Simulation summary

Q: What does DFT-HSE06 give for the (100) surface of Na2UO4 (Pbam) (11.4 Å film)?
A: The calculated direct band gap is 3.593 eV.

Task: estimate the DFT-r2SCAN result for copper replacing niobium in AlB2-type NbB₂ (P6/mmm, no. 191) (1 in 8).
Answer: unit-cell edge length a 3.093 Å, unit cell dimension c 3.339 Å, average of the 12 shortest interatomic distances from the doping site 2.463 Å and change in cell volume per atom -0.208 %

Q: What does LAK give for Zr2Ru3NiSi3 (Amm2) (remark: doubtful: it includes the strain energy of another functional's geometry)?
A: The enthalpy of formation is -0.70 eV per atom.

Task: estimate the BEEF-vdW result for the Sc-Co-Pd compound Sc₅Co₄Pd (P4/mmm, no. 123).
Answer: density of electronic states g(E) within roughly 0.2 eV on either side of the Fermi level 0.638 states/eV per atom

Q: What does SOGGA give for LiCu₃Cl₄ (lithium copper chloride) (I4̄2m, no. 121)?
A: The threshold energy for strong absorption (10 per micrometer) is 3.607 eV, the reflectivity at 589 nm is 14.12 %, the refractive index at a wavelength of 589 nm is 2.195, the k (589 nm) is 0.125, the refractive index at a wavelength of 193 nm is 2.168 and the k (193 nm) is 0.910.

Task: estimate the DFT-r2SCAN result for La₃Ni₄Si₂ (lanthanum nickel silicide) (C2/m, no. 12).
Answer: unit-cell edge length a 11.32 Å, unit cell dimension b 4.049 Å, unit cell dimension c 8.338 Å, D_calc 6.645 g/cc, nearest-neighbor distance averaged over all atoms 2.527 Å and angle β between the conventional lattice vectors a and c 112.2 degrees

Task: estimate the DFT-HSE06 result for a (010) slab of NaLiTe (sodium lithium telluride) (Pnma, no. 62) (9.1 Å film).
Answer: calculated direct band gap 2.846 eV

Task: estimate the HSE12 result for a (112̄0) slab of Sr-Ca-Zn-Ga compound SrCa₂Zn₂Ga₂ (R3̄m, no. 166) (4.5 Å film) (remark: doubtful: it includes the strain energy of another functional's geometry).
Answer: surface energy γ 0.70 J/m²

Q: What does vdW-DF-cx give for hafnium replacing strontium in NaCl-type SrO (1 in 16) (remark: doubtful)?
A: The M_tot per cell is 0.477 Bohr magnetons and the maximum local spin moment is 0.042 Bohr magnetons.

Task: estimate the r2SCAN+D3(BJ) result for a free-standing 2D crystal of NbW₃S₇Se (Cm, no. 8) (1 layer).
Answer: density of electronic states g(E) within roughly 0.2 eV on either side of the Fermi level 0.265 states/eV per atom

Task: estimate the DFT-HSE06 result for neutral antisite iron on the cobalt sublattice (8-fold site) in Fe-Co-Al compound FeCoAl (P3m1, no. 156) (36-atom cell, from the pure elements) (remark: doubtful: it includes the strain energy of another functional's geometry).
Answer: energy of formation -0.47 eV

Q: What does GFN1-xTB (tight binding) give for InGaAl4P6 (P1)?
A: The shear modulus (VRH average) is 34.89 GPa, the Hill Young's modulus EH is 89.80 GPa, the highest Γ-point phonon frequency of the simulation cell is 399.0 1/cm, the mixing enthalpy with respect to Cc InAl₂P₃ and Cc GaAl₂P₃ is -15.69 meV atom⁻¹, the Hill-averaged Poisson ratio is 0.287 and the Vickers hardness (empirical model) is 5.268 GPa.

Task: estimate the optB86b-vdW result for the (10-10) surface of Fe3As (P63/mmc) (4.3 Å film) (remark: doubtful: it includes the strain energy of another functional's geometry).
Answer: surface energy γ 1.17 J/m²

Q: What does WC give for Al substituting for Cd (next to 1 S and 3 Te) in MgCdSTe (R3m) (1 in 8)?
A: The calculated largest eigenvalue gap in the neighborhood of the Fermi level is 0.848 eV and the calculated E_LUMO − E_HOMO is 0.000 eV.

Task: estimate the r2SCAN+D3(BJ) result for a (112̄0) slab of FrYO₂ (francium yttrium oxide) (P6₃/mmc, no. 194) (8.9 Å film).
Answer: surface energy γ 0.80 J/m²

Task: estimate the r2SCAN+SOC result for neutral antisite tin on the silicon sublattice (site 2 of 9) in SnGe₆Si₉ (Pm, no. 6) (32-atom cell, from the pure elements) (remark: doubtful: it includes the strain energy of another functional's geometry).
Answer: energy of formation 0.55 eV

Task: estimate the PBEsol+D3(BJ) result for a (112̄0) slab of Mg-Zn-Ga compound MgZnGa (P6̄m2, no. 187) (13.0 Å film).
Answer: density of electronic states g(E) within roughly 0.2 eV on either side of the Fermi level 0.397 states/eV per atom

Task: estimate the DFT-PBEsol result for a (101̄0) slab of Mo₂CrRuN₄ (molybdenum chromium ruthenium nitride) (P3̄m1, no. 164) (9.7 Å film) (remark: doubtful: the reference from which the result counts may be unsound).
Answer: surface energy γ 1.88 J/m²

Task: estimate the DFT-r2SCAN result for a slab cut parallel to the (110) plane of Sc-Pd-In compound Sc₄PdIn₃ (about 9 Å thick (on the ordered crystal's own axes)).
Answer: density of electronic states g(E) within roughly 0.2 eV on either side of the Fermi level 0.729 states/eV per atom

Q: What does WC give for Sb substituting for Ge in MgLa2GeO6 (R-3) (1 in 7)?
A: The M_tot per cell is 0.999 Bohr magnetons and the maximum local spin moment is 0.257 Bohr magnetons.

Q: What does r2SCAN-L give for zinc replacing platinum (site 1 of 4) in W-Pt-In compound WPt₉In₂ (P4/mmm, no. 123) (2.78% Zn)?
A: The density of electronic states g(E) within roughly 0.4 eV on either side of the Fermi level is 0.488 states/eV per atom.

Q: What does HSEsol+SOC give for a (100) slab of Mg-Hf-Zn compound MgHfZn (P4/nmm, no. 129) (9.6 Å film)?
A: The calculated band-gap energy is 0.00 eV.

Q: What does DFT (LDA) give for neutral antisite bromine on the yttrium sublattice in a sheet of YBr₃ (yttrium bromide) (32-atom cell)?
A: The conduction band minimum below the vacuum level is 6.55 eV.

Q: What does HISS give for Sc₃HfC₂S₂(112̄0) (P3m1, no. 156) (6.8 Å film) (remark: doubtful: it includes the strain energy of another functional's geometry)?
A: The surface energy γ is 2.06 J/m².

Task: estimate the DFT-r2SCAN result for a neutral hydrogen vacancy in FrAsH (C2/m, no. 12) (36-atom cell).
Answer: M_tot per cell 1 Bohr magnetons and maximum local spin moment 0.236 Bohr magnetons

Task: estimate the r2SCAN+SOC result for Mo₂N₃ (molybdenum nitride) (Cm, no. 8) (remark: doubtful: it includes the strain energy of another functional's geometry).
Answer: enthalpy of formation -0.50 eV per atom

Task: estimate the DFT-PBEsol result for the Ta-Ru-Fe-Al compound TaRuFeAl (F4̄3m, no. 216).
Answer: volume 13.5 Å^3/atom

Task: estimate the DFT-PBEsol result for NaAlSe2 (I-42d).
Answer: volume 25.8 Å^3/atom
In experiments on NaAlSe2 (C2/c), the volume is 24.88 Å³/atom (diffraction).

Task: estimate the optPBE-vdW result for a neutral Fe-on-Al antisite in Fe4CoAl (P4/mmm) (24-atom cell).
Answer: density of electronic states g(E) within roughly 0.4 eV on either side of the Fermi level 0.877 states/eV per atom, DOS spin polarization near EF -33.33 %, M_tot per cell 45.77 Bohr magnetons and maximum local spin moment 2.610 Bohr magnetons

Q: What does DFT-HSE06 give for antimony replacing tin in La-Pd-Ni-Sn compound La₃Pd₂NiSn₃ (P31m, no. 157) (1 in 9)?
A: The substitution energy E_sub is -0.13 eV.

Q: What does DFT-HSE06 give for a (101) slab of Nb-Cu compound Nb₂Cu (I4/mcm, no. 140) (3.8 Å film)?
A: The vacuum work function is 4.03 eV.

Q: What does DFT-r2SCAN give for tin replacing germanium in Rb₂CdGe (rubidium cadmium germanide) (Cmcm, no. 63) (1 in 8)?
A: The unit-cell edge length a is 11.06 Å, the unit cell dimension b is 8.408 Å, the unit cell dimension c is 6.529 Å, the average of the 2 shortest interatomic distances from the doping site is 2.759 Å and the change in cell volume per atom is 1.621 %.